Formula; Symmetry; Theory; Remark; Cell volume per atom [A^3/atom]; expt.
rhombohedral Sb2Te3; R-3m; PET-OMAD-S+D3(BJ) (machine-learned potential); -; 30; volume = 31.24 Å³/atom (diffraction)
orthorhombic PdGe; -; SevenNet-l3i5 (machine-learned potential); -; 17; volume = 15.75 Å³/atom (diffraction)
orthorhombic vanadium oxide (V2O5); Pmmn; LDA; -; 12; volume = 12.80 Å³/atom (292 K, diffraction)
CoCu2Au3In6; P2/m; GGA-PBEsol; -; 20; -
SnSb; P63/mmc; PET-OMAD-S (machine-learned potential); -; 28; SnSb (Fm-3m): volume = 28.79 Å³/atom (diffraction)
cubic SrSnO3; Pm-3m; SevenNet-l3i5 (machine-learned potential); -; 14; SrSnO3 (Pnma): volume = 13.13 Å³/atom (diffraction)
GaAlNAs; R3m; r²SCAN; -; 17; -
tetragonal ordered Mg0.5Cd0.5S; P4/mmm; r²SCAN; -; 19; -
tetragonal lithium palladium bismuth oxide (LiPd2BiO4); P4/nmm; GGA-PBE; -; 13; volume = 13.00 Å³/atom (diffraction)
rhombohedral bismuth gallium oxide (BiGaO3); R32; GGA-PBE; -; 13; -
α-CsPbI3; Pm-3m; GGA-PBE; -; 52; CsPbI3 (Pnma): volume = 44.51 Å³/atom (295 K, diffraction)
rhombohedral scandium gallium oxide (ScGa3O6); R3; GGA-PBEsol; -; 10; -
rhombohedral YTaMoW3 intermetallic; R3m; GGA-PBE; -; 19; -
orthorhombic MgSiAsP; I2_12_12_1; r²SCAN+rVV10; -; 22; -
orthorhombic magnesium zinc oxide (MgZn2O3); Imm2; GGA-PBE; -; 12; -
2H-SnS2; P-3m1; SevenNet-0+D3(BJ) (machine-learned potential); -; 23; -
monoclinic YHfZrTi intermetallic; Cm; GGA-PBE; -; 24; -
CoNi2O3; P-3m1; rigid-ion Morse (force field); -; 9; -
hexagonal ordered W0.5Mo0.5SSe; P-6m2; GFN1-xTB (tight binding); doubtful: it relaxed to a cell whose proportions differ from the given one's by over 8%; 18; -
orthorhombic ordered SnPbS0.5SeTe0.5; Pmmm; PET-OMat-S (machine-learned potential); -; 30; -
Ni2InBi; Pmn21; SevenNet-l3i5 (machine-learned potential); -; 18; -
Mo; -; LDA; -; 15; volume = 15.58 Å³/atom (diffraction)
rhombohedral zirconium titanium niobium nitride (ZrTi2NbN4); R3m; MACE-MPA-0 (machine-learned potential); -; 11; -
rhombohedral titanium aluminum gallium oxide (TiAlGa2O6); R3; GGA-PBEsol; -; 10; -